Computed values

GLLB-SC gives Pb2HfTiO6 (R3m) (+1.5% biaxial strain in the (11-20) plane, other dimensions held) a m_h* (harmonic average over directions) of 0.770 m_0. r²SCAN predicts that ThRu3Si2 (P6/mmm, #191) has a formation energy per atom of -0.78 eV per atom. PBE predicts that MgCd2Te3 (P3m1, #156) has a lattice constant a of 4.662 angstrom, a c lattice constant of 11.39 angstrom, a D_calc of 4.893 g/cm^3 and a mean nearest-neighbour (NN) spacing of 2.844 angstrom. r²SCAN gives MoV3O8 (Cm, #8) a DOS within ~0.4 eV of E_F of 0.368 states/eV per atom. PBEsol gives Y2ScInN4 (P2/m, #10) (-2.4% biaxial strain in the (001) plane) a minimum optical phonon frequency ω_min at the Γ point (imaginary modes negative) of 107.5 cm⁻¹. Experimentally, Ti5Sn3 (P63/mcm) has a volume of 19.13 Å³/atom (diffraction). BLYP predicts that Ti5Sn3 (P63/mcm, #193) has a V/N of 20.1 A^3/atom. HSE06 gives Sr3ZrRuO7 (I4mm, #107) a maximum site-projected spin moment of 1.217 Bohr magnetons. r2SCAN+rVV10 gives CdMgSSe (P3m1, #156) a V/N of 25.4 A^3/atom. PBEsol gives a sheet of SnTe an in-plane ⟨Y_2D⟩ of 51.96 N/m. Experiment gives GaTe0.5Se0.5 (alloy, monoclinic, C2/m) a band gap of 1.8 eV (nanostructure, photoluminescence). HSE03 gives Ga2TeSe (R3m, #160) a computed minimum vertical band gap of 0.806 eV. PBE+D3(BJ) predicts that ZrBr (zirconium monobromide) (R-3m, #166) (+2.4% biaxial strain in the (0001) plane, other dimensions held) has an average band velocity magnitude at E_F of 1.607 10⁵ m/s, an elastic strain energy of 11.95 meV/atom and a direction-averaged in-plane stress σ_ip (positive for tension) of 3.193 GPa. When unstrained HfC (Fm-3m) is measured, the bulk modulus is 241 GPa (298 K). PET-OMAD-S (machine-learned potential) predicts that HfC (hafnium monocarbide) (Fm-3m, #225) (on the lattice of HfN) has a K_0 of 308 GPa. In the lab, AgReO4 (I41/a) shows a volume of 14.18 Å³/atom (297 K, diffraction). PBE predicts that AgReO4 (I41/a) has a V/N of 15.1 A^3/atom. rSCAN predicts that FeCoB2 (Amm2) has a DOS within ~0.2 eV of E_F of 0.554 states/eV per atom, an average band velocity magnitude at E_F of 2.166 10⁵ m/s, a spin polarization near E_F of -27.23 % and a maximum site-projected spin moment of 1.503 Bohr magnetons. PBEsol predicts that TiSi3O8 (P3m1, #156) (+1.2% uniaxial strain along [1-100]) has a mean lateral strain ε_lat of -0.419 %. Experimentally, TiC (Fm-3m) has a formation enthalpy of -184.1 kJ/mol (298.15 K, oxygen bomb calorimetry). LDA predicts that rock-salt titanium monocarbide has a formation energy per atom of -0.95 eV per atom. PBE gives Hf3Ti2N5 (R-3m) (-1% uniaxial strain along [0001]) a lattice constant a of 3.150 angstrom, a c lattice constant of 37.83 angstrom, a D_calc of 10.74 g/cm^3, a mean nearest-neighbour (NN) spacing of 2.203 angstrom, a shortest Ti–X distance (X in the first shell) of 2.148 angstrom and a distance from titanium to the furthest atom in its first coordination sphere of 2.203 angstrom. PBE gives GeCSi2O8 (P3, #143) (at 10 GPa) a m_h* (harmonic average over directions) of 1.817 m_0. PBEsol gives MgCdHgSe3 (P3m1) a formation energy per atom of -0.66 eV per atom. PBE gives Tb3Fe2Si7 (Cmmm) a formation energy per atom of -0.62 eV per atom. HSE06 gives a sheet of SnGeSe2 (+2% biaxial strain in its plane) (remark: doubtful) a CBM depth below vacuum of 3.50 eV. PBE+U gives Ca3BiCoO6 (R-3c, #167) a maximum site-projected spin moment of 0.000 Bohr magnetons. MACE-MPA-0 (machine-learned potential) gives K2TaNbO6 (Fm-3m, #225) a V/N of 13.2 A^3/atom. PBEsol gives GeSiN2O (Cm, #8) a computed band gap of 3.72 eV. PET-OMat-S (machine-learned potential) gives Sr2FeNiO6 (Fm-3m, #225) (remark: without LO-TO splitting) a highest phonon wavenumber at q = 0 (without LO–TO splitting) of 539 cm⁻¹. PBE predicts that Ba2CaTi3O9 (P4/mmm) (+1% biaxial strain in the (001) plane) has a lattice constant a of 4.021 angstrom, a c lattice constant of 11.85 angstrom, a D_calc of 5.218 g/cm^3, a mean nearest-neighbour (NN) spacing of 2.146 angstrom, a shortest Ba–X distance (X in the first shell) of 2.844 angstrom and a distance from barium to the furthest atom in its first coordination sphere of 2.880 angstrom. PBEsol gives MgIr2Al (Fm-3m) a DOS within ~0.2 eV of E_F of 0.313 states/eV per atom and an average band velocity magnitude at E_F of 8.689 10⁵ m/s. PBEsol predicts that Ta2VCN2 (P3m1, #156) (on the lattice of Ta2NbCN2) has a mean nearest-neighbour (NN) spacing of 2.205 angstrom and an average distance from the V site to its 6 nearest neighbors of 2.181 angstrom. LDA predicts that a 2D sheet of ScTeCl (+1.2% uniaxial strain in its plane, at right angles to a shortest lattice vector) has an elastic strain energy of 0.082 meV/atom and an in-plane uniaxial stress (+ tensile, − compressive) of 0.060 N/m. r²SCAN gives HfNb2Mo3N6 (P3m1) (-3% uniaxial strain along [1-100]) a mean lateral strain ε_lat of 0.779 %. optB88-vdW predicts that Cd4S3Se (P3m1) has an electron effective mass m* of 0.09 m_0. PET-OMat-S (machine-learned potential) predicts that CrFePd2P2 (P-62m) (remark: without LO-TO splitting) has a highest phonon wavenumber at q = 0 (without LO–TO splitting) of 396 cm⁻¹.